BaSnO3 (Cmmm) (same cell size and shape as PbSnO3) was studied in PBE0@PBE, where its computed minimum vertical band gap equals 3.386 eV. When unstrained BaSnO3 (cubic perovskite, Pm-3m) is measured, the smallest direct gap is 3.1 eV (single crystal, optical transmission).
Within GGA-PBE, w-BN (P6_3mc) is found to have a computed minimum vertical band gap of 8.238 eV. In experiments on BN (hexagonal layered, P63/mmc), the smallest direct gap is 6.36 eV (film, 300 K, photocurrent excitation spectroscopy).
wurtzite GaN was studied in GW (G0W0 from PBE), where its computed minimum vertical band gap equals 2.907 eV. Measurements on GaN (P63mc) find a band gap of 3.4 eV (bulk).
γ-Ge3N4 was studied in GGA-PBEsol, where its computed minimum vertical band gap equals 1.907 eV.
GaAl2BN4 (Cm) was studied in PBE0@PBE, where its computed minimum vertical band gap equals 4.986 eV.
SrPbAsBr (Pmm2) (same cell size and shape as SrPbAsI) was studied in PBE0@PBE, where its computed minimum vertical band gap equals 2.329 eV.
2H-WSe2 (P6_3/mmc) ((0001)-plane biaxial strain: +0.5%) was studied in LDA, where its computed minimum vertical band gap equals 1.548 eV. As measured, unstrained WSe2 (2H, P63/mmc) has a smallest direct gap of 1.71 eV (77 K, A exciton transition energy, exciton binding not added).
Within PBE+D3(BJ), Mg5Cd2O7 (C2/m) is found to have a computed minimum vertical band gap of 2.485 eV.